We ran HSE on GaAl2PSb2 (#1) and found that its calculated widest gap near the Fermi level is 0.857 eV and its calculated gap between filled and empty levels is 0.857 eV. When a neutral Ca-on-Cd antisite in CaH2CdO2Cl2 (P3m1) (32-atom cell) is calculated with sX-LDA, the calculated widest gap near the Fermi level is 4.708 eV and the calculated gap between filled and empty levels is 4.708 eV. When N_O (4-fold site) in SrAuO2 (#12) (1/12 substitution) is calculated with HSE, the calculated widest gap near the Fermi level is 2.228 eV, the calculated gap between filled and empty levels is 2.228 eV, the net spin moment of the cell is 1 μB and the largest spin moment on one atom is 0.637 μB. We ran revPBE0 on neutral Nb_i in ScAlNb2O8 (#8) (cell size N_atoms = 36) and found that its calculated widest gap near the Fermi level is 3.275 eV, its calculated gap between filled and empty levels is 1.591 eV and its net spin moment of the cell is 1 μB. When Pb_Al in Na3AlF6 (#14) (1/4 substitution) is calculated with HSE, the calculated widest gap near the Fermi level is 4.193 eV, the calculated gap between filled and empty levels is 1.512 eV, the net spin moment of the cell is 1 μB and the largest spin moment on one atom is 0.252 μB. When P substituting for Te (site 1 of 3) in Mo4Se5Te3 (P1) (1 in 6) is calculated with LDA, the calculated widest gap near the Fermi level is 0.228 eV and the calculated gap between filled and empty levels is 0.000 eV. We ran HSE06+D3(BJ) on neutral V_H in CaH2O2 (#164) (cell size N_atoms = 45) and found that its calculated widest gap near the Fermi level is 3.099 eV, its calculated gap between filled and empty levels is 3.046 eV, its net spin moment of the cell is 1 μB and its largest spin moment on one atom is 0.903 μB. We ran PBEsol+D3(BJ) on an Au-on-Te substitution in O₃Te (No. 167) (x_Au = 25%) and found that its calculated widest gap near the Fermi level is 1.017 eV and its calculated gap between filled and empty levels is 0.000 eV. As measured, undoped O3Te (VF3-type rhombohedral (phase I, beta-O3Te), R-3c) has a band gap of 3.25 eV (powder). We ran GGA-PBEsol on Mg2MnGaN4 (#31) (remark: doubtful) and found that its calculated widest gap near the Fermi level is 0.244 eV. When Ga substituting for Si in MgSiO3 post-perovskite (Cmcm) (1 in 6) is calculated with HSE, the calculated widest gap near the Fermi level is 5.896 eV, the calculated gap between filled and empty levels is 0.000 eV, the net spin moment of the cell is 1 μB and the largest spin moment on one atom is 0.120 μB. In experiments on undoped MgSiO3 (enstatite, Pbca), the band gap is 8.8 eV (300 K, normal-incidence specular reflectance). We ran HSE on Au_Hg (site 2 of 3) in Hg3Zn3Se2Te4 (#25) (1/6 substitution) and found that its calculated widest gap near the Fermi level is 0.411 eV and its calculated gap between filled and empty levels is 0.000 eV. We ran B3PW91 on neutral Li_i in CsSnF2Br (#8) (cell size N_atoms = 35) and found that its calculated widest gap near the Fermi level is 2.076 eV, its calculated gap between filled and empty levels is 1.901 eV, its net spin moment of the cell is 1 μB and its largest spin moment on one atom is 0.356 μB. We ran HSE on Te_Cl (1-fold site) in K4Ru2OCl10 (#139) (1/20 substitution) and found that its calculated widest gap near the Fermi level is 1.304 eV, its calculated gap between filled and empty levels is 1.304 eV, its net spin moment of the cell is 1 μB and its largest spin moment on one atom is 1.126 μB. We ran RS-DDH on neutral V_H (site 1 of 2) in hilgardite-1A (Ca2H2B5O10Cl) (cell size N_atoms = 40) and found that its calculated widest gap near the Fermi level is 4.588 eV, its calculated gap between filled and empty levels is 3.875 eV, its net spin moment of the cell is 1 μB and its largest spin moment on one atom is 0.560 μB. We ran r²SCAN+D3(BJ) on K2Ti2O5 (#12) and found that its calculated widest gap near the Fermi level is 3.797 eV and its calculated gap between filled and empty levels is 3.797 eV. We ran CAM-B3LYP on InGa3P2As2 (#160) and found that its calculated widest gap near the Fermi level is 3.586 eV and its calculated gap between filled and empty levels is 3.586 eV.